## Mg3HgZn2S6 (#8)
PBEsol results
lattice constant a: 14.58 Å
lattice constant b: 3.947 Å
lattice constant c: 9.448 Å
density: 3.779 g/cm³
mean distance to the nearest neighbour: 2.383 Å
β of the conventional cell: 105.4 °

## Ta2Ir5RuGe4 (#139), ε_biax = +2.4% in the (001) plane
r2SCAN results
lattice constant a: 4.209 Å
lattice constant c: 20.28 Å
density: 15.85 g/cm³
mean distance to the nearest neighbour: 2.635 Å
shortest distance from Ir to its first shell of neighbours: 2.568 Å
longest distance from Ir to its first shell of neighbours: 3.062 Å

## Mn3Pt12Cu (#123)
r2SCAN results
lattice constant a: 3.896 Å
lattice constant c: 15.60 Å
density: 18.02 g/cm³
mean distance to the nearest neighbour: 2.748 Å

## Tl4SnSe8 (#160)
r2SCAN results
lattice constant a: 8.156 Å
lattice constant c: 19.90 Å
density: 6.814 g/cm³
mean distance to the nearest neighbour: 2.707 Å
shortest distance from Se to its first shell of neighbours: 2.667 Å
longest distance from Se to its first shell of neighbours: 2.953 Å

## InBi (indium bismuthide) (#129), ε_biax = +1.6% in the (110) plane
r2SCAN results
lattice constant a: 4.879 Å
lattice constant c: 5.395 Å
density: 8.377 g/cm³
mean distance to the nearest neighbour: 3.092 Å
shortest distance from Bi to its first shell of neighbours: 3.092 Å
longest distance from Bi to its first shell of neighbours: 3.092 Å
expt.: unstrained InBi (P4/nmm): a = 4.959, c = 4.84 Å (15 K, quoted from Kubiak and Janczak)

## InPbSb (#186), ε_biax = +3% in the (0001) plane
r2SCAN results
lattice constant a: 4.533 Å
lattice constant c: 11.10 Å
density: 7.465 g/cm³
mean distance to the nearest neighbour: 3.115 Å
shortest distance from Sb to its first shell of neighbours: 3.081 Å
longest distance from Sb to its first shell of neighbours: 3.183 Å

## V3IrNi3Si5 (#160)
PBEsol results
lattice constant a: 3.811 Å
lattice constant c: 39.52 Å
density: 6.630 g/cm³
mean distance to the nearest neighbour: 2.327 Å

## Ba2ScBiO6 (#225)
r2SCAN results
lattice constant a: 8.397 Å
density: 7.007 g/cm³
mean distance to the nearest neighbour: 2.272 Å

## Ga2Al3NAs4 (#160)
r2SCAN results
lattice constant a: 3.850 Å
lattice constant c: 47.09 Å
density: 4.401 g/cm³
mean distance to the nearest neighbour: 2.281 Å

## GeC (germanium carbide) (#156)
r2SCAN results
lattice constant a: 3.228 Å
lattice constant c: 13.22 Å
density: 5.889 g/cm³
mean distance to the nearest neighbour: 1.978 Å
shortest distance from Ge to its first shell of neighbours: 1.977 Å
longest distance from Ge to its first shell of neighbours: 1.988 Å

## TiTa2Mo5 (I4/mmm), -0.8% uniaxial strain along [110]
r2SCAN results
lattice constant a: 6.364 Å
lattice constant c: 6.386 Å
density: 11.42 g/cm³
mean distance to the nearest neighbour: 2.747 Å
shortest distance from Mo to its first shell of neighbours: 2.747 Å
longest distance from Mo to its first shell of neighbours: 2.771 Å

## Ga2Al2Se3S (#156)
r2SCAN+D3(BJ) results
lattice constant a: 3.702 Å
lattice constant c: 32.17 Å
density: 4.020 g/cm³
mean distance to the nearest neighbour: 2.417 Å
shortest distance from Se to its first shell of neighbours: 2.428 Å
longest distance from Se to its first shell of neighbours: 2.445 Å

## Fe7Pt2Co5 (P4/mmm)
PBEsol results
lattice constant a: 2.727 Å
lattice constant c: 21.95 Å
density: 10.94 g/cm³
mean distance to the nearest neighbour: 2.449 Å
shortest distance from Pt to its first shell of neighbours: 2.658 Å
longest distance from Pt to its first shell of neighbours: 2.727 Å

## CoNi3Al4 (#47), ε_biax = -1% in the (100) plane
r2SCAN results
lattice constant a: 2.859 Å
lattice constant b: 4.015 Å
lattice constant c: 8.039 Å
density: 6.172 g/cm³
mean distance to the nearest neighbour: 2.456 Å
shortest distance from Al to its first shell of neighbours: 2.449 Å

## Ta3Nb7 (C2/m)
r2SCAN results
lattice constant a: 13.64 Å
lattice constant b: 4.666 Å
lattice constant c: 5.721 Å
density: 11.00 g/cm³
mean distance to the nearest neighbour: 2.847 Å
β of the conventional cell: 98.30 °

## In3Al2Sb3As2 (Cm)
HSE06 results
lattice constant a: 14.56 Å
lattice constant b: 4.386 Å
lattice constant c: 10.69 Å
density: 5.103 g/cm³
mean distance to the nearest neighbour: 2.588 Å
β of the conventional cell: 119.4 °

## B2Al5As4Sb3 (#160)
r2SCAN results
lattice constant a: 3.990 Å
lattice constant c: 69.39 Å
density: 4.278 g/cm³
mean distance to the nearest neighbour: 2.395 Å

## Mg4ZnHgAs4 (P3m1), -1.5% uniaxial strain along [0001]
HSE06 results
lattice constant a: 4.227 Å
lattice constant c: 13.37 Å
density: 5.320 g/cm³
mean distance to the nearest neighbour: 2.669 Å
shortest distance from Mg to its first shell of neighbours: 2.585 Å
longest distance from Mg to its first shell of neighbours: 3.000 Å

## Cs4K2SbP (#187)
PBEsol results
lattice constant a: 5.974 Å
lattice constant c: 11.49 Å
density: 3.564 g/cm³
mean distance to the nearest neighbour: 3.581 Å

## NiPd2Sn4 (#8), ε_biax = -1.5% in the (010) plane
r2SCAN results
lattice constant a: 12.45 Å
lattice constant b: 4.244 Å
lattice constant c: 5.330 Å
density: 9.098 g/cm³
mean distance to the nearest neighbour: 2.676 Å
shortest distance from Ni to its first shell of neighbours: 2.650 Å

## Mg4ZrAg5 (P4/mmm), +1% biaxial strain in the (110) plane
r2SCAN results
lattice constant a: 3.178 Å
lattice constant c: 18.35 Å
density: 6.523 g/cm³
mean distance to the nearest neighbour: 2.868 Å
shortest distance from Ag to its first shell of neighbours: 2.851 Å
longest distance from Ag to its first shell of neighbours: 3.581 Å

## Mg2Sc2O5 (#194), uniaxially strained by -3% along [1-100]
HSE06 results
lattice constant a: 3.295 Å
lattice constant c: 22.65 Å
density: 3.328 g/cm³
mean distance to the nearest neighbour: 1.984 Å
shortest distance from Sc to its first shell of neighbours: 1.925 Å
longest distance from Sc to its first shell of neighbours: 2.197 Å

## LaBi (P4/mmm), at 4.5 GPa
r2SCAN results
lattice constant a: 4.195 Å
lattice constant c: 3.431 Å
density: 9.569 g/cm³
mean distance to the nearest neighbour: 3.426 Å
shortest distance from Bi to its first shell of neighbours: 3.426 Å
longest distance from Bi to its first shell of neighbours: 3.431 Å

## MgCdTe2 (#115)
PBEsol results
lattice constant a: 4.580 Å
lattice constant c: 12.89 Å
density: 4.813 g/cm³
mean distance to the nearest neighbour: 2.796 Å

## Ti2Ta5 (#139)
r2SCAN results
lattice constant a: 3.314 Å
lattice constant c: 22.77 Å
density: 13.29 g/cm³
mean distance to the nearest neighbour: 2.836 Å

## YTa7O19 (yttrium heptatantalate) (#188)
r2SCAN results
lattice constant a: 6.211 Å
lattice constant c: 19.91 Å
density: 8.289 g/cm³
mean distance to the nearest neighbour: 1.981 Å
shortest distance from Y to its first shell of neighbours: 2.388 Å
longest distance from Y to its first shell of neighbours: 2.613 Å

## Mn4Fe2Pd2CoNi3 (I4mm)
PBEsol results
lattice constant a: 3.896 Å
lattice constant c: 19.43 Å
density: 8.774 g/cm³
mean distance to the nearest neighbour: 2.488 Å

## NbMoWReSe8 (#25)
r2SCAN+D3(BJ) results
lattice constant a: 3.362 Å
lattice constant b: 12.66 Å
lattice constant c: 5.784 Å
density: 8.028 g/cm³
mean distance to the nearest neighbour: 2.524 Å
shortest distance from Se to its first shell of neighbours: 2.500 Å

## ZrHf4Co (#123), uniaxially strained by -2.4% along [001]
r2SCAN results
lattice constant a: 3.198 Å
lattice constant c: 11.67 Å
density: 12.03 g/cm³
mean distance to the nearest neighbour: 2.916 Å
shortest distance from Zr to its first shell of neighbours: 3.180 Å
longest distance from Zr to its first shell of neighbours: 3.198 Å

## Hf2ZrTiN4 (#12), ε_biax = +3% in the (100) plane
r2SCAN results
lattice constant a: 10.28 Å
lattice constant b: 3.265 Å
lattice constant c: 5.656 Å
density: 9.825 g/cm³
mean distance to the nearest neighbour: 2.226 Å
shortest distance from Ti to its first shell of neighbours: 2.264 Å

## C6H5ClN2O2 (#7), at p = 1 GPa
rVV10 results
lattice constant a: 10.89 Å
lattice constant b: 3.554 Å
lattice constant c: 16.68 Å
density: 1.790 g/cm³
mean distance to the nearest neighbour: 1.203 Å
shortest distance from O to its first shell of neighbours: 1.256 Å
expt.: C6H5ClN2O2 (Pc): a = 11.272, b = 3.802, c = 17.016 Å (single crystal, 293 K, single-crystal diffraction, on the paper's own axes)

## Ti5Ru3 (#123)
r2SCAN results
lattice constant a: 3.071 Å
lattice constant c: 12.67 Å
density: 7.536 g/cm³
mean distance to the nearest neighbour: 2.643 Å